First-principles data

r²SCAN+D3(BJ) run on C10H8Br2Cl2N2Pd (space group P-1), at 0.5 GPa finished: lattice constant a = 5.223 Å, lattice constant b = 7.020 Å, lattice constant c = 9.356 Å, density = 2.483 g/cm³, mean distance to the nearest neighbour = 1.325 Å, shortest distance from H to its first shell of neighbours = 1.080 Å; vs lab value: C10H8Br2Cl2N2Pd (P-1): a = 5.465, b = 6.96, c = 9.592 Å (150 K, X-ray diffraction, on the paper's own axes)
HSE06 run on zinc sulfide (ZnS) (space group P3m1, #156) finished: lattice constant a = 3.836 Å, lattice constant c = 75.18 Å, density = 4.052 g/cm³, mean distance to the nearest neighbour = 2.349 Å, shortest distance from Zn to another atom = 2.349 Å; vs lab value: ZnS (phase not stated): density = 4.1 g/cm³
r²SCAN+rVV10 run on Bi8Se3 (space group R-3m, #166) finished: lattice constant a = 4.372 Å, lattice constant c = 64.72 Å, density = 8.875 g/cm³, mean distance to the nearest neighbour = 2.994 Å
PBEsol run on CrB-type manganese monoboride, (010) in-plane biaxial strain of +1.6% finished: lattice constant a = 2.959 Å, lattice constant b = 7.464 Å, lattice constant c = 2.983 Å, density = 6.628 g/cm³, mean distance to the nearest neighbour = 1.985 Å, shortest distance from Mn to its first shell of neighbours = 2.156 Å; vs lab value: MnB (Cmcm): a = 3.01, b = 7.639, c = 2.942 Å (single crystal, single-crystal X-ray diffraction, on the paper's own axes); unstrained MnB (Pnma): density = 6.2 g/cm³ (288 K)
HSE06 run on HgZn4S2Te3 (space group Cm), -2.25% biaxial strain in the (001) plane finished: lattice constant a = 13.58 Å, lattice constant b = 4.120 Å, lattice constant c = 10.30 Å, density = 5.897 g/cm³, mean distance to the nearest neighbour = 2.444 Å, shortest distance from Te to its first shell of neighbours = 2.611 Å
r2SCAN run on Ba2CuO3 (space group Immm), -1.2% uniaxial strain along [010] finished: lattice constant a = 3.813 Å, lattice constant b = 4.066 Å, lattice constant c = 13.11 Å, density = 6.311 g/cm³, mean distance to the nearest neighbour = 2.203 Å, shortest distance from Cu to its first shell of neighbours = 1.931 Å
r²SCAN+D3(BJ) run on CN6O (space group Pnma), +1.5% biaxial strain in the (001) plane (remark: doubtful: the pseudopotential, basis or grid may have caused an error) finished: lattice constant a = 5.452 Å, lattice constant b = 5.590 Å, lattice constant c = 13.74 Å, density = 1.778 g/cm³; vs lab value: CN6O (Pnma): a = 5.431, b = 5.797, c = 13.8 Å (150 K, diffraction, on the paper's own axes)
r2SCAN run on Al5IrTa2 (space group C2/m, #12), uniaxial [010] strain of +2.4% finished: lattice constant a = 9.717 Å, lattice constant b = 5.746 Å, lattice constant c = 5.512 Å, density = 8.979 g/cm³, mean distance to the nearest neighbour = 2.756 Å, shortest distance from Al to its first shell of neighbours = 2.756 Å
r²SCAN+rVV10 run on Ge2MnTe4 (space group R-3m, #166) finished: lattice constant a = 3.997 Å, lattice constant c = 41.35 Å, density = 6.189 g/cm³, mean distance to the nearest neighbour = 2.761 Å
r²SCAN+D3(BJ) run on SnTi2Hf2S10 (space group C2/m, #12), external pressure of 2 GPa finished: lattice constant a = 21.57 Å, lattice constant b = 3.520 Å, lattice constant c = 8.297 Å, density = 4.894 g/cm³, mean distance to the nearest neighbour = 2.452 Å, shortest distance from Sn to its first shell of neighbours = 2.515 Å
r2SCAN run on CuNiSr2 (space group P6_3/mmc, #194) finished: lattice constant a = 4.195 Å, lattice constant c = 15.73 Å, density = 4.120 g/cm³, mean distance to the nearest neighbour = 2.774 Å
r²SCAN+D3(BJ) run on C2H8IN (space group C2/m), at 3 GPa finished: lattice constant a = 9.790 Å, lattice constant b = 9.310 Å, lattice constant c = 5.181 Å, density = 2.543 g/cm³, mean distance to the nearest neighbour = 1.184 Å, shortest distance from H to its first shell of neighbours = 1.039 Å
PBEsol run on Ni5PtFeMn (space group Amm2, #38), uniaxial [100] strain of +2% finished: lattice constant a = 3.632 Å, lattice constant b = 7.111 Å, lattice constant c = 7.111 Å, density = 10.84 g/cm³, mean distance to the nearest neighbour = 2.460 Å, shortest distance from Pt to its first shell of neighbours = 2.500 Å
r2SCAN run on Ru2LaSrGe2 (space group P4mm, #99) finished: lattice constant a = 4.358 Å, lattice constant c = 7.184 Å, density = 6.984 g/cm³, mean distance to the nearest neighbour = 2.706 Å
PBEsol run on MgZnSSe (space group R3m), +2% biaxial strain in the (10-10) plane finished: lattice constant a = 3.962 Å, lattice constant c = 19.93 Å, density = 3.623 g/cm³, mean distance to the nearest neighbour = 2.397 Å, shortest distance from S to its first shell of neighbours = 2.343 Å, longest distance from S to its first shell of neighbours = 2.454 Å
PBEsol run on NiPd3PtFe5 (space group P4mm, #99) finished: lattice constant a = 2.645 Å, lattice constant c = 18.26 Å, density = 11.08 g/cm³, mean distance to the nearest neighbour = 2.596 Å, shortest distance from Pd to its first shell of neighbours = 2.639 Å, longest distance from Pd to its first shell of neighbours = 2.651 Å